Calculated properties

1. zirconium disulfide (ZrS2) [#186]: rev-vdW-DF2 volume per atom 22.8 A^3/atom
2. Al3PAsSb [C2221], at 4.5 GPa: r²SCAN volume per atom 22.7 A^3/atom
3. ordered Ba0.25Ca0.75O [#65]: r²SCAN volume per atom 15.7 A^3/atom
4. Ca2PbCl6 [#12]: rVV10 volume per atom 27.2 A^3/atom
5. AlSb2O4Br [P4/mmm]: vdW-DF volume per atom 16.1 A^3/atom
6. PdSnSe4 [C2/m]: vdW-DF2 volume per atom 26.8 A^3/atom
7. InGa3SbAs3 [#6]: HSE volume per atom 25.7 A^3/atom
8. Ti3Pb [#194]: GGA-PBEsol volume per atom 17.9 A^3/atom
9. H4SnNCl3 [#146], pressurized to 4.5 GPa: MACE-MPA-0+D3(BJ) (machine-learned potential) volume per atom 16.2 A^3/atom
10. Li2TlSbBr6 [#148]: GGA-PBEsol volume per atom 31.7 A^3/atom
11. ordered K0.75Na0.25Cl [#65]: optB88-vdW volume per atom 28.5 A^3/atom
12. ordered Hf0.5Ti0.5Au [#99], under biaxial strain of -1.5% in the (001) plane: PET-MAD-S 1.6 (machine-learned potential) volume per atom 17.9 A^3/atom
13. Hf2NiIr [#225]: r2SCAN-L volume per atom 16.8 A^3/atom
14. SrBi2S4 [Cmcm]: r2SCAN+D4 volume per atom 26.0 A^3/atom
15. InTeS [#63], pressurized to 4.5 GPa: TM volume per atom 23.9 A^3/atom
16. YNi2Al [#194]: rev-vdW-DF2 volume per atom 16.4 A^3/atom
17. Ba2OTe [#129]: r²SCAN volume per atom 32.3 A^3/atom; vs expt.: volume = 31.49 Å³/atom (200 K, diffraction)
18. LaAgHgGa2 [#22]: MACE-MPA-0 (machine-learned potential) volume per atom 22.3 A^3/atom
19. CuAgZnSiSTe3 [#1], under biaxial strain of +1.6% in the (001) plane: GGA-PBEsol volume per atom 25.3 A^3/atom
20. YPtPdIn [#216]: HSE volume per atom 19.3 A^3/atom
21. TiTeHI [#160]: rVV10 volume per atom 21.5 A^3/atom
22. HSbS2 [#12]: DFT-LDA volume per atom 19.2 A^3/atom
23. CaAu2In [P4/mmm]: GGA-PBEsol volume per atom 20.9 A^3/atom
24. Ag2InSnSb2 [#160]: rev-vdW-DF2 volume per atom 26.9 A^3/atom
25. AuIn2 [Fm-3m], -0.5% biaxial strain in the (110) plane: HSE volume per atom 23.7 A^3/atom; vs expt.: unstrained AuIn2 (Fm-3m): volume = 22.91 Å³/atom (diffraction)
26. ordered Sc0.75Al0.25N [#12]: GGA-PBEsol volume per atom 10.5 A^3/atom
27. RbZnSb [#216]: r2SCAN+D3(BJ) volume per atom 30.1 A^3/atom
28. MgZn2Ga2O6 [R3m]: r²SCAN volume per atom 11.0 A^3/atom
29. BaCa2PSb [#99]: GGA-PBEsol volume per atom 36.8 A^3/atom
30. Ba4SbSe2Br [#139]: optB88-vdW volume per atom 39.9 A^3/atom
31. ScTiRh [#189]: HSE03 volume per atom 18.0 A^3/atom
32. Cu4S3O [I-42m], at 7.5 GPa: PET-MAD-S 1.6 (machine-learned potential) volume per atom 14.4 A^3/atom